Computed values

* Pt2NiGe [Fmmm]: DFT (r2SCAN) net spin moment 0.0 μB per atom
* Cr3Li2Ni9P7 [P-6], double counting: fixed, kelvin: 600: PBEsol+DMFT at 600 K with a fixed double counting, paramagnetic DMFT spectral gap in the paramagnetic state 0.0 eV, ratio of the DMFT effective mass to the band mass 1.7, γ_DMFT per f.u. 42.7 mJ/(mol K²), maximum single-axis long-lived local moment of the paramagnetic phase from DMFT 0.9 μB, largest equal-time local moment ⟨m_z²⟩^(1/2) from dynamical mean-field theory (DMFT) 2.19 μB
* ThN2 [I4/mmm]: DFT (r2SCAN) net spin moment 0.0 μB per atom
* Ga2InKRb [I4/mmm]: hybrid DFT (HSE06) computed lowest direct bandgap 0.59 eV
* BaP3 [C2/m]: DFT (r2SCAN) V/N 25 A^3/atom
* NNiV3 [Cmcm]: DFT (PBE) calculated density 6.65 g/cm^3, energy relative to competing phases 83 meV atom⁻¹, cohesive energy E_c 5.84 eV/atom, Fermi-level density of states 1.12 per eV per atom
* GaSb2Sm [C2221]: the Hubbard-I limit (on PBEsol, with multiplets scaled to measurement) energy of the unoccupied 4f level above the Fermi level 1.20 eV, mean lanthanide oxidation state in the Hubbard-I limit 3
* CoMg3O4 [R-3m]: r²SCAN+U (remark: the magnetic order is undecided) net spin moment 0.4 μB per atom
* ordered Sr0.5Ca0.5F2 [I41/amd]: DFT (r2SCAN) calculated density 3.82 g/cm^3, energy relative to competing phases 14 meV atom⁻¹, cohesive energy E_c 5.46 eV/atom
* CsNbO6Te [Imma]: DFT (PBE) V/N 16 A^3/atom
* Cs2Nb3Tc3Te6 [P-6]: r²SCAN+rVV10 net spin moment 0.0 μB per atom
* AgCd [I4/mcm]: DFT (r2SCAN) calculated density 9.47 g/cm^3, energy relative to competing phases 57 meV atom⁻¹, cohesive energy E_c 1.98 eV/atom, Fermi-level density of states 0.27 per eV per atom